rev-vdW-DF2 run on PbGe2SnTe5 (P3m1) finished: lattice constant a = 4.275 Å, lattice constant c = 17.22 Å, density = 6.760 g/cm³, mean distance to the nearest neighbour = 2.968 Å, shortest distance from Pb to its first shell of neighbours = 3.036 Å, longest distance from Pb to its first shell of neighbours = 3.036 Å
r²SCAN run on TiTaNbC3 (I4mm), +1.6% biaxial strain parallel to (001) finished: lattice constant a = 3.187 Å, lattice constant c = 13.20 Å, density = 8.864 g/cm³, mean distance to the nearest neighbour = 2.163 Å, shortest distance from Ti to its first shell of neighbours = 2.170 Å, longest distance from Ti to its first shell of neighbours = 2.254 Å
PBE run on NdVGe3 (P63/mmc) finished: lattice constant a = 6.270 Å, lattice constant c = 5.623 Å [measured: a = 6.215, c = 5.64 Å (polycrystal, powder X-ray diffraction)]
PBEsol run on tetragonal PbTiO3 (P4mm), -1.5% biaxial strain in the (001) plane finished: lattice constant a = 3.817 Å, lattice constant c = 4.418 Å, density = 7.818 g/cm³, mean distance to the nearest neighbour = 1.984 Å, shortest distance from Pb to its first shell of neighbours = 2.484 Å, longest distance from Pb to its first shell of neighbours = 2.772 Å [measured: unstrained PbTiO3 (P4mm): density = 7.9 g/cm³ (single crystal); unstrained PbTiO3 (tetragonal, P4mm): a = 3.905, c = 4.152 Å (298 K)]
PBE+D3(BJ) run on ordered In0.75Ga0.25Te0.5Se0.5 (P3m1) finished: lattice constant a = 4.130 Å, lattice constant c = 16.75 Å, density = 5.553 g/cm³, mean distance to the nearest neighbour = 2.686 Å, shortest distance from Ga to its first shell of neighbours = 2.617 Å, longest distance from Ga to its first shell of neighbours = 2.695 Å
r²SCAN run on InGa3Al2N6 (Cm) finished: lattice constant a = 11.85 Å, lattice constant b = 3.208 Å, lattice constant c = 7.644 Å, density = 5.468 g/cm³, mean distance to the nearest neighbour = 1.932 Å, β of the conventional cell = 105.0 °
PBEsol run on La2PdCoSi4 (Amm2), under 4 GPa pressure finished: lattice constant a = 6.444 Å, lattice constant b = 3.898 Å, lattice constant c = 11.29 Å, density = 6.506 g/cm³, mean distance to the nearest neighbour = 2.499 Å, shortest distance from Pd to its first shell of neighbours = 2.420 Å
PBEsol run on BaCrSb2 (I4/mmm), -1.5% uniaxial strain parallel to [001] finished: lattice constant a = 4.331 Å, lattice constant c = 24.21 Å, density = 6.330 g/cm³, mean distance to the nearest neighbour = 2.980 Å, shortest distance from Cr to its first shell of neighbours = 2.691 Å, longest distance from Cr to its first shell of neighbours = 3.063 Å
PBE run on AuAgTl6 (R-3m) finished: lattice constant a = 5.482 Å, lattice constant c = 25.93 Å, density = 11.30 g/cm³, mean distance to the nearest neighbour = 3.156 Å
PBEsol run on ordered KTa0.5Nb0.5O3 (P4mm) finished: lattice constant a = 5.632 Å, lattice constant c = 4.015 Å, density = 5.842 g/cm³, mean distance to the nearest neighbour = 2.121 Å, shortest distance from Nb to another atom = 1.877 Å
PBE run on CsAlSeTe (Fmmm) finished: lattice constant a = 6.994 Å, lattice constant b = 12.42 Å, lattice constant c = 13.16 Å, density = 4.257 g/cm³, mean distance to the nearest neighbour = 2.772 Å, shortest distance from Cs to its first shell of neighbours = 3.497 Å
PBE+D3(BJ) run on W3VS8 (P-6m2), -0.75% biaxial strain in the (0001) plane finished: lattice constant a = 3.127 Å, lattice constant c = 24.02 Å, density = 7.012 g/cm³, mean distance to the nearest neighbour = 2.386 Å, shortest distance from V to its first shell of neighbours = 2.338 Å, longest distance from V to its first shell of neighbours = 2.338 Å